First-principles data

DFT-HSE06 predicts that the neutral selenium self-interstitial in MnCuNaSe2 [Cm] (30 atoms per supercell) has a calculated largest Eg near the Fermi energy of 0.526 eV, a calculated energy gap between occupied and unoccupied states of 0.524 eV, a total magnetization of the cell of 0.000 μB and a maximum spin magnetic moment on a single atom of 4.303 μB.
PBEsol+D3(BJ) predicts that ZnAg2I4 [Pmn21] has a calculated largest Eg near the Fermi energy of 1.976 eV and a calculated energy gap between occupied and unoccupied states of 1.976 eV.
ωB97X predicts that the neutral selenium self-interstitial in Pb8S5Se3 [Pmm2] (32 atoms per supercell) has a calculated largest Eg near the Fermi energy of 4.858 eV and a calculated energy gap between occupied and unoccupied states of 4.858 eV.
DFT-PBEsol gives aluminum incorporated on the zinc sublattice (site 5 of 7) in Zn7CdTe8 [P3m1] (1 of 21 replaced) a calculated largest Eg near the Fermi energy of 0.861 eV and a calculated energy gap between occupied and unoccupied states of 0.000 eV.
HSE12 gives Sr substituting for Rb in Rb2RhF6 [P-3m1] (1 in 6) a calculated largest Eg near the Fermi energy of 3.021 eV, a calculated energy gap between occupied and unoccupied states of 0.000 eV, a total magnetization of the cell of 2 μB and a maximum spin magnetic moment on a single atom of 0.530 μB.
HISS predicts that neutral antisite arsenic on the indium sublattice (site 2 of 4) in Al3In4P3As4 [P1] (42 atoms per supercell) has a calculated largest Eg near the Fermi energy of 1.049 eV and a calculated energy gap between occupied and unoccupied states of 1.049 eV.
DFT-HSE06 predicts that neutral antisite sodium on the strontium sublattice in RuSr2NaO6 [P21/c] (40 atoms per supercell) (remark: doubtful) has a calculated largest Eg near the Fermi energy of 0.498 eV.
DFT-r2SCAN predicts that a neutral vacancy on the magnesium sublattice in MgLiCsS2 [C2/m] (30 atoms per supercell) has a calculated largest Eg near the Fermi energy of 3.421 eV and a calculated energy gap between occupied and unoccupied states of 0.000 eV.
DFT (LDA) gives neutral fluorine at an interstitial site in Zn5Mg3S5Se3 [P3m1] (48 atoms per supercell) a calculated largest Eg near the Fermi energy of 1.785 eV and a calculated energy gap between occupied and unoccupied states of 0.000 eV.
DD-r2SCANH gives Zn2AcPN4 [I-42m] a calculated largest Eg near the Fermi energy of 3.044 eV and a calculated energy gap between occupied and unoccupied states of 3.044 eV.
r2SCAN+D3(BJ)-ATM gives Te substituting for Ti (site 1 of 2) in La4Ti3O12 [R-3] (1 in 6) (remark: doubtful) a calculated largest Eg near the Fermi energy of 1.776 eV. In the lab, undoped La4Ti3O12 (R-3) shows a band gap of 3.95 eV (powder, diffuse reflectance onset).
PBE0-1/3 predicts that Sc substituting for Ba (6-fold site) in Ba3P2O8 [R-3m] (8.33% Sc) (remark: doubtful: the cells may differ in a second way, such as a distortion that only some of them made, so their differences needn't come from the stated change) has a calculated largest Eg near the Fermi energy of 4.512 eV, a calculated energy gap between occupied and unoccupied states of 4.197 eV and a maximum spin magnetic moment on a single atom of 0.753 μB.